Simulation summary

IrO6Y2 (P21/c, no. 14)
functional: r²SCAN+rVV10
largest atomic magnetic moment: 1.11 μ_B
magnetization: 0.00 T
energetic preference for ferromagnetism over the lowest-lying alternative ordering: -36 meV per magnetic atom

Sr(SH)Br (P63mc)
functional: r²SCAN+rVV10
calculated energy band gap: 4.23 eV

AlCsO4Ti (Imm2, no. 44)
functional: r²SCAN
density ρ: 3.50 g/cm3
E_compound − E_competing phases: 13 meV atom⁻¹
cohesive energy of the solid: 5.96 eV atom⁻¹

Cu2InGaTe4 (I-4)
functional: evGW0 from r²SCAN
Eg^dir (evGW₀): 0.99 eV
experimental value: Cu2InGaTe4 (alloy, I-42d): band gap = 1.27 eV (film, optical absorption)

(001)-oriented Se4V5 surface (C2/m, no. 12)
functional: r²SCAN
specific surface energy: 0.46 J m-2

LiSr8 (I4/mmm, no. 139)
functional: r²SCAN
formation enthalpy: 0.04 eV atom⁻¹

(100)-oriented Hf3NZr surface (Cm, no. 8)
functional: r²SCAN
specific surface energy: 2.15 J m-2

InMnO3 (P63/mmc, no. 194)
functional: r²SCAN
elongation ratio of the Wulff shape: 1.56
ECS flatness: 1
dominant facet family's share of the equilibrium crystal shape (ECS) area: 52 %
area-averaged γ of the equilibrium crystal shape (ECS): 1.14 J m-2
energy of formation for a particle 5 nanometres in size: -1.858 eV atom⁻¹
sphericity of the equilibrium crystal shape: 0.91

Ga11Se30Ti (P1, no. 1)
functional: r²SCAN+rVV10
rigidity modulus: 14 GPa
Young's modulus of elasticity: 35 GPa

CaGeMg (P4/nmm, no. 129)
functional: r²SCAN
magnetic moment per atom: 0.00 μ_B/atom

(001)-oriented AsPSnZn surface (I212121, no. 24)
functional: r²SCAN+rVV10
EA (semi-local DFT): 4.36 eV
E_vac − E_VBM (semilocal DFT): 5.15 eV

(211)-oriented pyrochlore In2Mn2O7 surface
functional: r²SCAN
E_vac − E_VBM: 5.75 eV